When rhombohedral perovskite BiAlO$_3$ is calculated with HSE06, the calculated bandgap energy is 4.14 eV. We ran DD-r2SCANH with spin-orbit coupling on InTa$_3$O$_9$ [C2/c, #15] and found that its calculated bandgap energy is 7.60 eV. We ran HSE06 on CdCo$_{16}$Ge$_7$O$_{32}$ [Cm, #8] and found that its calculated bandgap energy is 1.62 eV. When C3A [R3, #146] is calculated with HSE06, the calculated bandgap energy is 5.14 eV. When In$_3$AsP$_2$ [Cc, #9] is calculated with DD-r2SCANH with spin-orbit coupling, the calculated bandgap energy is 1.12 eV. When Nb2Mn3Si [P63/mmc] is calculated with r2SCAN, the calculated bandgap energy is 0.00 eV. We ran HSE06 on CoSn$_{15}$Te$_{16}$ [P1, #1] and found that its calculated bandgap energy is 0.00 eV. We ran HSE06 on NaGaGeS$_4$ [I$\bar{4}$, #82] and found that its calculated bandgap energy is 3.94 eV. We ran HSE06+D3 on Sb(SO$_4$)F$_3$ [P2$_1$2$_1$2$_1$, #19] and found that its calculated bandgap energy is 5.21 eV. As measured, CuSbSe2 (Pnma) has a band gap of 1.04 eV (powder, diffuse reflectance). When příbramite (copper antimony diselenide) is calculated with DD-r2SCANH with spin-orbit coupling, the calculated bandgap energy is 1.01 eV. We ran HSE06 on TlIn$_5$Se$_7$ [P2$_1$/m, #11] and found that its calculated bandgap energy is 0.76 eV. Measurements on Al2O3 (R-3c) find a band gap of 8.7 eV (α, single crystal). We ran DD-r2SCANH on α-aluminum(III) oxide and found that its calculated bandgap energy is 10.17 eV.